First-principles data

Task: estimate the MACE-MPA-0 (machine-learned potential) result for Au1 Fe8 (C2/m).
Answer: atomic volume 13 Å3/atom

Task: estimate the WC result for Mg1 Pd3 Sc1 Y1 (I4/mmm).
Answer: atomic volume 18 Å3/atom

Q: What does DFT-r2SCAN give for ordered PtI1.5BrCl0.5 (P1)?
A: The atomic volume is 32 Å3/atom.

Q: What does DFT-PBEsol give for Ge1 S3 Sc4 (I4/mmm)?
A: The atomic volume is 18 Å3/atom.

Q: What does DFT-r2SCAN give for PtNi2B (Cmcm)?
A: The atomic volume is 10 Å3/atom.

Task: estimate the DFT-HSE06 result for MgBe2Zn2S5 (R3m).
Answer: atomic volume 18 Å3/atom

Q: What does DFT-PBEsol give for Cd2 Hg1 S3 (Cmc21)?
A: The atomic volume is 25 Å3/atom.

Task: estimate the DFT-PBEsol result for CoCu2Al2 (I4/mmm).
Answer: atomic volume 13 Å3/atom

Task: estimate the EAM (force field) result for Co1 Fe2 Ni1 Pt2 (P4mm).
Answer: atomic volume 12 Å3/atom

Q: What does DFT-r2SCAN give for NaAlI4 (I-4)?
A: The atomic volume is 47 Å3/atom.
Experimentally, NaAlI4 (Pnma) has a volume of 41.29 Å³/atom (diffraction).

Q: What does r2SCAN+D3(BJ) give for strontium dioxide (I4/mmm)?
A: The atomic volume is 14 Å3/atom.
As measured, SrO2 (I4/mmm) has a volume of 13.76 Å³/atom (diffraction).

Task: estimate the DFT-r2SCAN result for VWPd (P4/nmm).
Answer: atomic volume 15 Å3/atom

Task: estimate the r2SCAN+rVV10 result for S9 Se1 Sn4 Ti1 (Cm).
Answer: atomic volume 23 Å3/atom

Q: What does PET-OMAD-S (machine-learned potential) give for ordered Mg0.2Zn0.8S0.6Te0.4 (R3m)?
A: The atomic volume is 23 Å3/atom.

Task: estimate the r2SCAN+D3(BJ) result for arsenic monoxide (P-1).
Answer: atomic volume 16 Å3/atom

Task: estimate the DFT-PBEsol result for Cs2 H2 S1 Se1 (P-1).
Answer: atomic volume 31 Å3/atom

Q: What does DFT-PBEsol give for Pb2Ca2SbBiS (I4mm)?
A: The atomic volume is 31 Å3/atom.

Task: estimate the DFT-r2SCAN result for Lu3ScC3 (Cc).
Answer: atomic volume 15 Å3/atom

Task: estimate the PET-OMAD-S+D3(BJ) (machine-learned potential) result for Ir2 Te3 (Pbcn).
Answer: atomic volume 22 Å3/atom

Q: What does DFT-PBEsol give for Ni1 Ti2 (Fmmm) (remark: doubtful: it relaxed to a cell whose proportions differ from the given one's by over 8%)?
A: The atomic volume is 14 Å3/atom.
Experiment gives Ni1 Ti2 (Fd-3m) a volume of 14.94 Å³/atom (diffraction).

Q: What does rev-vdW-DF2 give for Al2 Br5 I1 Sn1 (P1)?
A: The atomic volume is 34 Å3/atom.

Task: estimate the DFT-PBEsol result for As3 Ir4 Sb1 Te4 (P1).
Answer: atomic volume 20 Å3/atom

Task: estimate the r2SCAN+rVV10 result for Bi1 Br1 O2 Sr1 (P21/m).
Answer: atomic volume 23 Å3/atom
Experiment gives Bi1 Br1 O2 Sr1 (Cmcm) a volume of 20.88 Å³/atom (diffraction).

Task: estimate the DFT-PBEsol result for Cs1 F1 I1 (I4/mmm).
Answer: atomic volume 33 Å3/atom

Q: What does MACE-MPA-0 (machine-learned potential) give for PtNi4Cu4 (I4/mmm)?
A: The atomic volume is 12 Å3/atom.

Task: estimate the DFT-PBEsol result for As4 Cd1 Pb1 Sn1 Zn1 (I-4).
Answer: atomic volume 27 Å3/atom

Q: What does PET-OMat-S (machine-learned potential) give for Ir1 Si1 Te1 (P21/c)?
A: The atomic volume is 20 Å3/atom.

Q: What does DFT-HSE06 give for Ag2 Se4 Ti1 Zn1 (C2)?
A: The atomic volume is 25 Å3/atom.

Q: What does DFT-r2SCAN give for Al2 In1 N1 P2 (Imm2)?
A: The atomic volume is 18 Å3/atom.

Task: estimate the PET-OMat-S (machine-learned potential) result for Ge2 Hf2 Ti1 (P4/mbm).
Answer: atomic volume 18 Å3/atom

Q: What does WC give for Hg3 Se4 Sn1 (I-42m)?
A: The atomic volume is 31 Å3/atom.

Q: What does DFT-PBEsol give for Ca1 Ir2 O6 (P-31m) (remark: doubtful)?
A: The atomic volume is 13 Å3/atom.